* BaZnF4 (barium zinc fluoride) in Cmc21: rev-vdW-DF2 formation energy per atom -3.23 eV/atom
* GdAgGe in P-62m: r2SCAN+rVV10 formation energy per atom -0.69 eV/atom
* Au2HfAl in Fm-3m: PBEsol formation energy per atom -0.54 eV/atom
* Mo2BC (molybdenum borocarbide) in Cmcm: r2SCAN formation energy per atom -0.28 eV/atom
* orthorhombic germanium disulfide: optB86b-vdW formation energy per atom -0.34 eV/atom; vs experiment: GeS2 (phase not stated): formation enthalpy = -125.4 kJ/mol (298 K)
* β-triniobium octabromide: HSE06+D3 formation energy per atom -1.04 eV/atom
* full-Heusler Ni2HfSn in Fm-3m: optB88-vdW formation energy per atom -0.48 eV/atom
* ferroelectric lithium tantalate in R3c: BLYP formation energy per atom -2.88 eV/atom; vs experiment: formation enthalpy = -1416 kJ/mol, or -2.935 eV/atom (rhombohedral, powder, 298 K, oxide melt solution calorimetry with thermochemical cycle)